DFT results

Q: What does r2SCAN+D3(BJ) give for an atomically thin sheet of Se2 Ta5 (I4/mmm) (1 layer)?
A: The formation energy is -0.4 eV per atom.

Task: estimate the PBEsol result for the neutral point defect Zr_{Pd} (next to 8 Pd and 4 Sc) in Pd6 Sc1 Zr1 (P4/mmm) (32-atom cell) (remark: doubtful).
Answer: density of states within about 0.4 eV of the Fermi level 0.375 states/eV per atom

Q: What does HSE06+D3(BJ) give for an atomically thin sheet of VTe₂ (vanadium ditelluride) (R3m) (1 layer)?
A: The net magnetic moment is 0.3 μB per atom.

As measured, CdGeP2 (I-42d) has a = 5.741, c = 10.775 Å and a density of 4.48 g/cm³ (chalcopyrite).
Task: estimate the r²SCAN result for chalcopyrite cadmium germanium phosphide.
Answer: lattice constant a 5.761 Å, lattice constant c 10.83 Å, density 4.564 g/cm³, mean distance to the nearest neighbour 2.393 Å and mean distance from P to its 4 nearest neighbours 2.451 Å

Task: estimate the PET-OMat-S (machine-learned potential) result for Hg1 S3 Sn2 (I4/mmm).
Answer: volume 24 Å³ per atom

Task: estimate the HISS+SOC result for the Al1 Ga2 Ni2 (11-20) surface (P-3m1) (6.0 Å film).
Answer: work function 4.8 eV

Task: estimate the PBEsol result for Pb2 S1 Sn1 Te2 (I4/mmm).
Answer: volume 30 Å³ per atom

Q: What does PBEsol give for Ag2 As1 Mn2 S6 (C2/m) (remark: not the ground state)?
A: The shortest distance between two atoms is 2.245 Å.

Q: What does PBEsol give for Pd1 Ru1 Si3 W1 (Pmm2)?
A: The density of states within about 0.4 eV of the Fermi level is 0.248 states/eV per atom.

Q: What does r2SCAN+rVV10 give for PbSn3S4 (Pm)?
A: The lattice constant a is 6.224 Å, the lattice constant b is 4.073 Å, the lattice constant c is 8.330 Å, the density is 5.844 g/cm³, the mean distance to the nearest neighbour is 2.622 Å and the mean distance from S to its nearest neighbour is 2.612 Å.

Q: What does HSE06 give for the point defect Ge_{As} (site 5 of 6) in ordered GaP₀.₂₅As₀.₇₅ (Pm) (1 in 12) (remark: doubtful: it includes the strain energy of another functional's geometry)?
A: The substitution energy is 1.7 eV.

Task: estimate the r2SCAN+SOC result for the point defect Zr_{Hf} in Al1 Au1 Hf1 Ni1 (P-3m1) (1 in 8).
Answer: substitution energy -0.1 eV

Task: estimate the r2SCAN+D3(BJ)-ATM+SOC result for the neutral point defect V_{Zr} in Nb4 Ta3 Zr1 (P4/mmm) (32-atom cell, from the pure elements).
Answer: formation energy 1.9 eV

Task: estimate the AK13 result for the point defect Pt_{Au} in AuPO₄ (gold(III) phosphate) (C2/c) (1 in 6).
Answer: net spin moment of the cell 1 μB and largest spin moment on one atom 0.626 μB

Task: estimate the AM05 result for ordered Sn₀.₁₂₅Ge₀.₇₅Si₀.₁₂₅ (Pm).
Answer: computed gap between filled and empty levels 0.000 eV

Q: What does r²SCAN give for the neutral point defect V_{Zr} (site 2 of 3) in ordered Zr₀.₇₅Ti₀.₂₅As (P3m1) (32-atom cell)?
A: The density of states within about 0.4 eV of the Fermi level is 0.434 states/eV per atom.

Task: estimate the MVS result for the point defect P_{N} in C1 N4 Nb8 (P4/mmm) (12.5% P).
Answer: density of states within about 0.4 eV of the Fermi level 0.527 states/eV per atom

Task: estimate the r2SCAN+SOC result for the neutral point defect V_{Nb} (17-fold site) in B1 Ge3 Nb5 (P6₃/mcm) (36-atom cell).
Answer: density of states within about 0.4 eV of the Fermi level 0.439 states/eV per atom

Q: What does PBEsol give for the point defect Pb_{Sb} in Cu2 Pd5 Sb1 (Fmmm) (1 in 4)?
A: The substitution energy is 0.9 eV.

Task: estimate the PBEsol result for the neutral point defect V_{Zn} (site 2 of 2) in Mg1 Rh4 Ti1 Zn2 (P4/mmm) (32-atom cell, from the pure elements).
Answer: formation energy 3.1 eV

Task: estimate the HSE06 result for the Ag3 Al3 Co2 (010) surface (Cm) (7.2 Å film).
Answer: net magnetic moment 0.4 μB per atom

Q: What does HISS give for the neutral point defect V_{Al} (site 3 of 4) in ordered Ga₀.₁₂₅Al₀.₈₇₅P (P-42m) (64-atom cell) (remark: doubtful)?
A: The computed widest gap near the Fermi level is 1.367 eV.

Q: What does PBEsol give for the Ge2 Mg3 (100) surface (P4₃2₁2) (5.3 Å film) (remark: doubtful)?
A: The density of states within about 0.2 eV of the Fermi level is 0.307 states/eV per atom.

Task: estimate the PBEsol result for the Ba1 Ga2 Mg1 Zn1 (100) surface (I-4m2) (9.1 Å film).
Answer: surface energy 0.9 J/m²

Q: What does GAM give for the Au2 In1 (101) surface (I4/mcm) (11.4 Å film)?
A: The work function is 4.3 eV.

Q: What does r²SCAN give for the F6 Li2 Nb1 (10-10) surface (P-31m) (12.8 Å film)?
A: The surface energy is 0.4 J/m².

Task: estimate the r2SCAN+rVV10 result for Pd3 Se4 (R-3m).
Answer: density of states within about 0.4 eV of the Fermi level 0.378 states/eV per atom

Task: estimate the HSE06 result for a thin film exposing the (10-10) face of Al1 Mg1 Y1 (about 9 Å thick, with Lu for the outermost Y).
Answer: computed band gap 0.0 eV

Q: What does SevenNet-l3i5 (machine-learned potential) give for the neutral point defect Cᵢ in Ca1 Cu1 Mg1 (P4/nmm) (48-atom cell, from the pure elements)?
A: The formation energy is 1.2 eV.

Q: What does PBEsol give for the Au1 Ba2 Mg1 (110) surface (P4/mmm) (8.5 Å film)?
A: The computed band gap is 0.0 eV.

Task: estimate the r²SCAN result for a thin film exposing the (110) face of Hf1 In1 Ni1 Pt1 (about 9 Å thick, with Cd for the outermost In).
Answer: computed band gap 0.0 eV

Q: What does PBEsol give for Ba1 Mg1 N1 Sr1 Zn1 (Pmmm)?
A: The formation energy is -0.3 eV per atom.